Calculated properties

r²SCAN+rVV10 predicts that rhombohedral MgHgTeSe (space group R3m, #160) has a bulk modulus of 44 GPa. r²SCAN predicts that monoclinic CoRuS4 (space group P2_1/c, #14) has a bulk modulus of 141 GPa. r²SCAN predicts that Ba7ZrN6 (space group Pbcn) has a bulk modulus of 54 GPa. r²SCAN+U predicts that tetragonal gadolinium orthovanadate (space group I4_1/amd, #141) has a bulk modulus of 134 GPa. When GdVO4 (I41/amd) is measured, the bulk modulus is 114.6 GPa (powder, ultrasonic measurements). r²SCAN+U predicts that tetragonal ZnCo3Fe8O16 (space group P-4m2, #115) has a bulk modulus of 184 GPa. r²SCAN gives TiV2O4 (space group C2/m) a bulk modulus of 164 GPa. r²SCAN gives cubic MoOs3 (space group Pm-3m, #221) a bulk modulus of 381 GPa. r²SCAN predicts that orthorhombic Ca2Rh2Al (space group Immm, #71) has a bulk modulus of 81 GPa.